InS [Pnnm]
functional: r2SCAN
E$_{f}$: -0.70 eV/atom
experimental value: formation enthalpy = -33.6 kcal/mol (298 K, combustion calorimetry)

antiperovskite GaCr$_{3}$N
functional: PBEsol
E$_{f}$: -0.35 eV/atom

La17LuBi6O36 [P1]
functional: r2SCANh
E$_{f}$: -3.06 eV/atom

RhMn$_{2}$Ti$_{3}$ [P$\bar{3}$m1]
functional: r2SCAN
E$_{f}$: -0.40 eV/atom

GaNa$_{6}$As$_{3}$ [P2$_{1}$/c]
functional: r2SCAN+rVV10
E$_{f}$: -0.53 eV/atom

Bi7AlGe8Te20 [P3m1, #156], NSP calculation
functional: r2SCAN+D4
E$_{f}$: -0.16 eV/atom

GaZn$_{3}$Ti$_{4}$ [Pmmm]
functional: r2SCAN
E$_{f}$: -0.34 eV/atom

AlB2-type hafnium diboride, treated as non-magnetic
functional: r2SCAN+rVV10
E$_{f}$: -1.09 eV/atom
experimental value: HfB2 (P6/mmm): formation enthalpy = -319.6 kJ/mol (298 K, vapour pressure)

Zn$_{5}$CuZr [P4/mmm]
functional: r2SCAN
E$_{f}$: -0.20 eV/atom

AlZr$_{4}$N$_{2}$ [Cmcm]
functional: PBEsol
E$_{f}$: -1.28 eV/atom

AuZr$_{3}$N [Cmcm]
functional: r2SCAN
E$_{f}$: -1.15 eV/atom

Ag32HfZr7Se32 [I-42m]
functional: HSEsol
E$_{f}$: -0.59 eV/atom

Tb2NiAl4Si2 [I4/mmm]
functional: r2SCAN
E$_{f}$: -0.67 eV/atom

sodium hydrosulfide [P2$_{1}$/m]
functional: r2SCAN+rVV10
E$_{f}$: -0.82 eV/atom
experimental value: NaSH (R-3m): formation enthalpy = -238.9 kJ/mol (298.15 K)

Mg3In2Se6 [R3]
functional: r2SCAN
E$_{f}$: -1.10 eV/atom

BaCa6O(PO4)4 [R-3m]
functional: r2SCAN
E$_{f}$: -3.17 eV/atom